DFT results

Ag$_{6}$ZnAl in P4/mmm, no. 123 / PET-OMAD-S (machine-learned potential) / enthalpy of formation: -0.06 eV per atom
SnAl$_{2}$ in P6$_{2}$22, no. 180 / PET-OMat-S (machine-learned potential) / enthalpy of formation: 0.16 eV per atom
Cu2TlSe2 in I4/mmm / vdW-DF-cx / enthalpy of formation: -0.20 eV per atom [expt.: formation enthalpy -118.6 kJ/mol (298 K, EMF of cells with a Cu+ solid electrolyte)]
Lu$_{2}$LaAlO$_{6}$ in I4/m, no. 87 / PBE+rVV10L (remark: doubtful: it includes the strain energy of another functional's geometry) / enthalpy of formation: -2.96 eV per atom